How well do first-principles methods describe C5H11CuN3O3 (P-1)?

Volume. Calculations give 8.33 Å³/atom with r²SCAN+rVV10. In the lab it is 9.16 Å³/atom (298 K, diffraction).